Simulation summary

[DFT (r2SCAN)] Co2ZrAl in Fm-3m: formation energy = -0.5 eV per atom
[DFT (r2SCAN)] zirconium oxide in P-43m: mean atomic volume = 11 Å³/atom [experiment: ZrO2 (P21/c): volume = 11.72 Å³/atom (diffraction)]
[DFT (r2SCAN)] Tl2PbS2 in P-3m1: mean atomic volume = 30 Å³/atom
[DFT (r2SCAN)] In3CuMg4 (1 1 0) in P4/mmm: surface formation energy = 0.7 J m⁻²